Computed values

Crystal	Space group	Case	Theory	Result	measured
trigonal Li4Ag2Te3	P-3m1, no. 164	-	r²SCAN+D4	compression modulus 36 GPa	-
orthorhombic Pd5Cu2Ga	Pbam, no. 55	-	r²SCAN	ΔHf -0.33 eV per atom	-
monoclinic MoO2	-	wavelength: 555, thickness: 200	PBEsol, from the optical spectrum	intraband plasma energy ħω_p 2.61 eV	-
CoNi2Be3	P-3m1	-	r²SCAN	300 K resistivity of 8-nm-wide square nanowires calculated with the r²SCAN functional 16.6 μΩ cm	-
cubic Fe3Pd	Pm-3n, no. 223	-	r²SCAN	V/N 13.1 A^3/atom	Fe3Pd (Pm-3m): volume 13.91 Å³/atom (diffraction)
CaGeN2	P212121	-	r²SCAN	calculated VBM–CBM gap 3.41 eV	-
hexagonal Sr9O7	P-6m2, no. 187	-	r²SCAN+rVV10	V/N 20.4 A^3/atom	-
orthorhombic MnTi2O5	Cmcm, no. 63	-	r²SCAN+U	min. optical phonon freq. (Γ point) 107 cm⁻¹	-